{"formula": "orthorhombic dicalcium germanide", "xc": "r2SCAN", "bulk modulus [GPa]": 38}
{"formula": "Sc2Zr10Ga4C7Br", "sg": "P63/mmc", "xc": "r2SCAN", "bulk modulus [GPa]": 136}
{"formula": "AgZnF4", "sg": "P21/c", "xc": "r2SCAN", "bulk modulus [GPa]": 55}
{"formula": "K5PS", "sg": "P63/mmc", "xc": "r2SCAN+rVV10", "bulk modulus [GPa]": 18}
{"formula": "Sm2CoHfO6", "sg": "P21/c", "xc": "r2SCAN+U+rVV10", "bulk modulus [GPa]": 175}
{"formula": "La3Ru4Ge4", "sg": "I4/mmm", "xc": "r2SCAN", "bulk modulus [GPa]": 85}
{"formula": "AlHf3N5", "sg": "P-31m", "xc": "r2SCAN", "bulk modulus [GPa]": 134}
{"formula": "sodium disilicate", "sg": "Pbcn", "xc": "r2SCAN", "bulk modulus [GPa]": 63}
{"formula": "Mg25SnSe27", "sg": "I4mm", "xc": "r2SCAN+rVV10", "bulk modulus [GPa]": 64}
{"formula": "LiGeSe2", "sg": "P21/c", "xc": "r2SCAN+D4", "bulk modulus [GPa]": 25}
{"formula": "L12 titanium trialuminide", "experimental value": "TiAl3 (I4/mmm): bulk modulus 97 GPa (ultrasonic pulse echo)", "xc": "PBEsol", "bulk modulus [GPa]": 112}
{"formula": "Ni2Tl2Ga", "sg": "P-3m1", "xc": "r2SCAN", "bulk modulus [GPa]": 29}
{"formula": "Ta3GaN", "sg": "Cmcm", "xc": "r2SCAN", "bulk modulus [GPa]": 246}
{"formula": "LaScGe", "sg": "P4/nmm", "xc": "r2SCAN", "bulk modulus [GPa]": 63}
{"formula": "NaBa14GdNi16O32", "sg": "Pm", "xc": "r2SCAN+U", "bulk modulus [GPa]": 68}
{"formula": "Sm3IrIn5", "sg": "P-62m", "xc": "r2SCAN", "bulk modulus [GPa]": 69}